Q: What does PBE give for LaNdBi2 (R-3m)?
A: The atomic volume is 36.2 Å³/atom.

Task: estimate the PBEsol result for AgCuAl (P3m1).
Answer: atomic volume 14.5 Å³/atom

Q: What does PET-OMat-S (machine-learned potential) give for GaY5N6 (P-6m2)?
A: The atomic volume is 16.5 Å³/atom.

Q: What does PET-MAD-S 1.6 (machine-learned potential) give for TaTiCN (P4/mmm)?
A: The atomic volume is 10.4 Å³/atom.

Q: What does GFN1-xTB (tight binding) give for Ti8C5 (R-3m, rhombohedral) (-2.4% biaxial strain in the (0001) plane)?
A: The atomic volume is 11.5 Å³/atom.

Task: estimate the PBE result for Ta3MoVC5 (R3m) (+0.5% biaxial strain in the (11-20) plane).
Answer: atomic volume 10.7 Å³/atom

Q: What does CHGNet 0.3.0 (machine-learned potential) give for zinc-blende boron monophosphide (-3% uniaxial strain along [110])?
A: The atomic volume is 11.6 Å³/atom.
Measurements on unstrained BP (F-43m) find a volume of 11.68 Å³/atom (diffraction).

Q: What does r2SCAN give for HfZr3O8 (I-42m, tetragonal)?
A: The atomic volume is 11.2 Å³/atom.

Task: estimate the r2SCAN result for Ti3VWC5 (R3m).
Answer: atomic volume 9.9 Å³/atom

Q: What does LDA give for ferroelectric sodium nitrite (+1.6% uniaxial strain along [010])?
A: The atomic volume is 12.1 Å³/atom.
As measured, unstrained NaNO2 (Imm2) has a volume of 13.83 Å³/atom (diffraction).

Task: estimate the r2SCAN result for CrRe (Pm-3m) (at 16 GPa).
Answer: atomic volume 12.5 Å³/atom

Q: What does PBE+U give for Ba2Ni7F18 (P-1)?
A: The atomic volume is 12.7 Å³/atom.
In the lab, Ba2Ni7F18 (P-1) shows a volume of 12.29 Å³/atom (diffraction).

Q: What does r2SCAN give for PtCoO2 delafossite (-3% uniaxial strain along [11-20])?
A: The atomic volume is 10.1 Å³/atom.

Q: What does PBE give for C (Fd-3m)?
A: The atomic volume is 5.7 Å³/atom.
Experimentally, C (Fd-3m) has a volume of 5.67 Å³/atom (313 K, diffraction).

Q: What does SevenNet-l3i5 (machine-learned potential) give for Sn2OF5 (C2/m, monoclinic)?
A: The atomic volume is 15.1 Å³/atom.
Experimentally, it has a volume of 14.19 Å³/atom (293 K, diffraction).

Task: estimate the MEAM (force field) result for PtNi3 (C2/m, monoclinic) (+1% uniaxial strain along [001]).
Answer: atomic volume 12.0 Å³/atom

Q: What does LDA give for Li7TaSe6 (R3, rhombohedral)?
A: The atomic volume is 18.7 Å³/atom.

Task: estimate the ADP (force field) result for hcp Ni (P63/mmc).
Answer: atomic volume 10.9 Å³/atom
In the lab, Ni (Fm-3m) shows a volume of 10.94 Å³/atom (diffraction).

Q: What does rigid-ion Morse (force field) give for scandium(III) oxide (Sc2O3) (R-3c, rhombohedral) (at 10 GPa)?
A: The atomic volume is 11.3 Å³/atom.
Experimentally, Sc2O3 (Ia-3) at ambient pressure has a volume of 11.92 Å³/atom (diffraction).

Task: estimate the PBEsol result for SnSi2 (P3m1, trigonal).
Answer: atomic volume 24.5 Å³/atom

Q: What does PBE+U give for MnZn7O8 (P3m1)?
A: The atomic volume is 12.6 Å³/atom.

Q: What does PET-OMAD-S+D3(BJ) (machine-learned potential) give for cubic perovskite strontium zirconium oxide?
A: The atomic volume is 13.8 Å³/atom.
Experiment gives SrZrO3 (Pnma) a volume of 13.79 Å³/atom (diffraction).

Task: estimate the PBEsol result for Ni3Cu3Al2 (P-4m2, tetragonal) (-1% biaxial strain in the (110) plane).
Answer: atomic volume 11.2 Å³/atom

Q: What does r2SCAN give for Ti4VCN4 (Immm, orthorhombic)?
A: The atomic volume is 9.4 Å³/atom.

Task: estimate the PET-OMat-S (machine-learned potential) result for LaFe3B4O12 (R32, rhombohedral) (remark: not the ground state).
Answer: atomic volume 10.6 Å³/atom
Experiment gives it a volume of 10.09 Å³/atom (diffraction).

Task: estimate the PET-OMat-S (machine-learned potential) result for CuAg (Pm-3m, cubic).
Answer: atomic volume 14.8 Å³/atom

Q: What does PBEsol give for half-Heusler NiMnSb?
A: The atomic volume is 16.4 Å³/atom.
As measured, NiMnSb (F-43m) has a volume of 17.16 Å³/atom (diffraction).

Q: What does PET-MAD-S 1.6 (machine-learned potential) give for Ni2PI (Cm) (+1.2% biaxial strain in the (001) plane)?
A: The atomic volume is 17.8 Å³/atom.

Task: estimate the GFN1-xTB (tight binding) result for In2PAs (P3m1, trigonal).
Answer: atomic volume 27.3 Å³/atom

Task: estimate the LAK result for TaPtGe (P4/nmm, tetragonal) (at 6 GPa).
Answer: atomic volume 17.1 Å³/atom

Q: What does PET-OMAD-S (machine-learned potential) give for BAlAsSb (Pmm2, orthorhombic) (+1.5% uniaxial strain along [010])?
A: The atomic volume is 20.5 Å³/atom.

Task: estimate the PET-OMAD-S (machine-learned potential) result for InAlBi2 (R-3m, rhombohedral) (+1.5% uniaxial strain along [0001]).
Answer: atomic volume 27.7 Å³/atom